First-principles data

We ran r2SCAN+rVV10 on Sc2Si2Te3S3 (No. 1) and found that its E_f is -1.07 eV atom⁻¹. We ran r2SCAN on Cu13Ta4Nb8O36 (No. 12) and found that its magnetization M is 0.02 μB per atom. When Be8Ge8BiP15 (P1) (start: r²SCAN, carriers: holes) is calculated with G0W0@r2SCAN, with spin-orbit coupling where it matters, at 300 K, the G0W0 hole density-of-states effective mass is 0.58 m_0. When Cd2P3Cl (No. 15) is calculated with HSE06, the theoretical energy band gap is 1.91 eV. In the lab, it shows a band gap of 1.87 eV (powder). When strontium orthosilicate (No. 62) is calculated with the study of doping limits (r2SCAN, against HSE06's band edges), the p-type dopability limit above the valence band edge is 0.50 eV and the CBM energy minus n-type Fermi-level pinning energy is -0.28 eV. When CaBe8N6 (No. 139) is calculated with r2SCAN, the volume per atom is 8.6 Å^3/atom. When FePt4Ga3 (No. 146) is calculated with r2SCAN, the magnetization M is 0.00 μB per atom. When ZrTe (I41md) is calculated with r2SCAN+rVV10, the E_f is -1.06 eV atom⁻¹. When LiPa3O8 (No. 221) is calculated with DD-r2SCANH with spin-orbit coupling, the theoretical energy band gap is 4.43 eV. When Al6AsP5 (No. 8) is calculated with r2SCAN+rVV10, the modulus of rigidity (G) is 50 GPa and the Young's modulus E is 126 GPa. When Hf2Co17 (No. 166) is calculated with r2SCAN, the magnetization M is 1.45 μB per atom. When Li2PdCu (No. 225) (face: (1 0 0)) is calculated with r2SCAN, with faces that a learned potential relaxed and DFT didn't, the 5 nm particle formation energy from slabs optimized with a machine learning potential rather than DFT is -0.087 eV atom⁻¹. We ran r2SCAN+rVV10 on Rh2Ge3Te3 (No. 9) and found that its bulk modulus K is 94 GPa. When Ta5C3N3 (No. 12) is calculated with PBEsol, the bulk modulus K is 276 GPa. We ran r2SCAN, of the electrons alone, at long wavelengths on Sc2GeO5 (No. 63) and found that its n_max − n_min is 0.021 and its n is 1.971. We ran r2SCAN on Hf9N10H2 (No. 2) and found that its E_f is -1.62 eV atom⁻¹. When the (111) surface of HfSi (Cmcm) is calculated with RPBE (remark: on (111), nearest to Hf), the dissociative chemisorption energy of NH3 with fragments on neighbouring sites at the RPBE level is -0.44 eV. When TiWTe4 (No. 31) is calculated with r2SCAN+rVV10 (remark: the magnetic order is undecided), the magnetization M is 0.00 μB per atom. We ran r2SCAN on the (10-2) surface of Sc2Zr3CoNi4Sn5 (No. 5) and found that its electron work function is 4.00 eV. When SrAg7FeV7F48 (No. 12) is calculated with HSE06, the theoretical energy band gap is 1.11 eV. We ran r2SCAN on IrSiSe (P21/c) and found that its E_f is -0.65 eV atom⁻¹. We ran r2SCAN+U on Y11GaW12O48 (No. 8) and found that its E_f is -2.85 eV atom⁻¹. When InTeI (No. 31) is calculated with r2SCAN+rVV10, the E_f is -0.53 eV atom⁻¹. When K2NaCrF6 (Fm-3m) is calculated with r2SCAN+U, the crystal density is 3.17 g/cc and the energy above the convex hull of competing phases is -43 meV per atom. We ran r2SCAN on PbCuZn7Co15S32 (No. 160) and found that its E_f is -0.60 eV atom⁻¹. We ran r2SCAN on Mo3S3I (No. 148) and found that its volume per atom is 20.9 Å^3/atom. We ran r2SCAN on the (010) surface of YSeF (Cmcm) and found that its valence band maximum below the vacuum level is 5.36 eV. When the (210) surface of NiPd7In2Al2 (Pm) (no spin) is calculated with r2SCAN+rVV10, the surface energy σ is 1.65 J/m². We ran r2SCANh on Mg8Nb7O23(SO4)N (Pm) and found that its magnetization M is 0.00 μB per atom. We ran r2SCAN on a neutral Nd vacancy in Nd28C2O41 (No. 143) (neodymium chemical potential at its upper limit) and found that its E_f is 6.20 eV. We ran PBEsol on Ti5N6 (Cmme) and found that its volume per atom is 9.9 Å^3/atom. When Pm8Al3N6 (No. 10) is calculated with r2SCAN, the E_f is -1.29 eV atom⁻¹.